[DFT-LDA] AlB2-type niobium diboride: V/N = 8.9 Å³/atom
[r²SCAN+rVV10] CrAs (chromium arsenide) in P63/mmc, hexagonal: V/N = 16.5 Å³/atom [observed: CrAs (Pnma): volume = 15.57 Å³/atom (diffraction)]
[DFT (PBEsol)] Ti3GaC2 MAX phase: V/N = 12.2 Å³/atom
[optB86b-vdW] YAl16Sb15O48 in R3, rhombohedral: V/N = 13.9 Å³/atom
[r2SCAN meta-GGA] Ag2MnGeTe4 in I-4, tetragonal: V/N = 31.3 Å³/atom
[r2SCAN meta-GGA] Ba2La2MgTi3O12 in R-3m, rhombohedral: V/N = 12.4 Å³/atom
[r2SCAN meta-GGA] BaZnGaF7 in P21/c, monoclinic: V/N = 13.1 Å³/atom [observed: volume = 13.11 Å³/atom (295 K, diffraction)]
[r²SCAN+rVV10] NdCu4Ag in F-43m, cubic: V/N = 15.2 Å³/atom
[r2SCAN meta-GGA] Ga2AlAsSe3 in Cm, monoclinic: V/N = 24.6 Å³/atom
[r²SCAN+rVV10] CrTiTe5 in P21/m: V/N = 27.0 Å³/atom
[r2SCAN meta-GGA] NiBeP in Pnma, orthorhombic, spin-restricted: V/N = 11.1 Å³/atom
[HSE06 hybrid DFT] Cd2SnGeN4 in Pmn21: V/N = 14.2 Å³/atom
[r²SCAN+rVV10] TaMoN in P4/nmm: V/N = 12.3 Å³/atom [observed: volume = 12.34 Å³/atom (diffraction)]
[DFT (PBEsol)] NbS (niobium monosulfide) in P-6m2, hexagonal: V/N = 15.2 Å³/atom [observed: volume = 15.55 Å³/atom (diffraction)]
[DFT (PBEsol)] LaIrAs in I41md, tetragonal: V/N = 21.6 Å³/atom
[HSEsol] Pb3SnTe4 in R3m, no spin: V/N = 33.1 Å³/atom